First-principles data

Crystal; Space group; System; measured; Theory; Remark; Result
Al2As2InSb; Imm2; neutral V_As (next to 2 Al and 2 In), supercell of 30 atoms; -; r²SCAN; -; "average nearest-neighbor outward relaxation at the defect site -0.370 Å; maximum host-atom displacement Δr_max 0.905 Å"
C15 Co2Ti; -; -; -; r²SCAN; -; average DOS within approximately ±0.4 eV of the Fermi level 1.320 states/eV per atom
IrSi2Ti; Pmn2_1; -; -; PBEsol; -; calculated band gap 0.00 eV
CuO2Zn; P3m1; -; -; LDA; -; average DOS within approximately ±0.4 eV of the Fermi level 0.659 states/eV per atom
fcc copper (001) surface; -; d_slab = 8.9 Å; -; r²SCAN; doubtful; average DOS within approximately ±0.2 eV of the Fermi level 0.308 states/eV per atom
B4Co5Lu2Ru; Cmmm; -; -; MACE-MPA-0 (machine-learned potential); -; compression modulus 192 GPa
3R-NbS2; R3m; sheet, 2 layers; -; r2SCAN+D3(BJ); -; workfunction 6.25 eV
BiCl8Sb; Immm; -; -; PBE+D3(BJ); doubtful: the cells may differ in a second way, such as a distortion that only some of them made, so their differences needn't come from the stated change; "ρ_calc 3.570 g/cc; ⟨dNN⟩ 2.485 Å; lattice parameter a 7.920 Å; b lattice parameter 8.114 Å; c lattice constant 8.893 Å; mean Sb–neighbor distance (6 nearest neighbors) 2.461 Å"
anatase-type zirconium dioxide (100) surface; I4_1/amd; d_slab = 4.0 Å; -; AM05; -; ionization potential (IP) 6.94 eV
HfN2Zr (001) surface; I4_1/amd; d_slab = 4.6 Å; -; PBEsol; doubtful: it includes the strain energy of another functional's geometry; surface formation energy 1.77 J/m^2
BaPbHf2O6; P4/mmm; -; -; revPBE; -; formation energy per atom -2.74 eV atom⁻¹
BiLiSeTe (100) surface; Pmn2_1; d_slab = 6.7 Å; -; optB88-vdW; -; ionization potential (IP) 5.04 eV
NRe2 (10-10) surface; P6_3/mmc; d_slab = 9.8 Å; -; PBEsol; -; "⟨dNN⟩ 2.126 Å; z_max − z_min of the slab's atomic positions 7.996 Å; closest atom–atom distance 2.098 Å"
IrRu (11-20) surface; P-6m2; d_slab = 5.4 Å; -; SevenNet-0 (machine-learned potential); -; surface formation energy 2.75 J/m^2
bcc molybdenum (110) surface; -; d_slab = 6.7 Å; -; LDA; -; average DOS within approximately ±0.2 eV of the Fermi level 0.973 states/eV per atom
LN; -; (10-11)-oriented film, approximately 9 Å thick; -; HSE06@PBE; -; EA 2.99 eV
SiGe2N4; P21/m; Sb substituting for Si, 1 in 4; -; r²SCAN; doubtful; "total spin moment ms of the cell 0.500 μ_B; highest spin magnetic moment among all atomic sites 0.107 μ_B"
Al2As2Ga3InN4; P1; -; -; PET-MAD-S 1.6 (machine-learned potential); -; formation energy per atom -0.55 eV atom⁻¹
barium zincate (10-10) surface; P3_121; d_slab = 17.0 Å; -; PBEsol; -; ionization potential (IP) 4.21 eV
CGeSi2 (11-20) surface; P3m1; d_slab = 8.6 Å; -; r²SCAN; doubtful: it includes the strain energy of another functional's geometry; surface formation energy 0.37 J/m^2
SSb2Te2; C2/m; -; -; revPBE+D3(BJ); doubtful: the gap is so narrow that the bands may be crossed or inverted; calculated minimum direct band gap 0.132 eV
CrB-type CaSi; Cmcm; -; a = 4.59, b = 10.795, c = 3.91 Å (diffraction, on the paper's own axes); PBEsol; -; "lattice parameter a 4.475 Å; b lattice parameter 10.64 Å; c lattice constant 3.864 Å"
iron diantimonide (001) surface; Pnnm; d_slab = 4.7 Å; -; PBE; doubtful: it includes the strain energy of another functional's geometry; surface formation energy 1.17 J/m^2
BrIPb; R3m; 2D sheet, 2 monolayers; -; vdW-DF-cx; doubtful; ionization potential (IP) 6.18 eV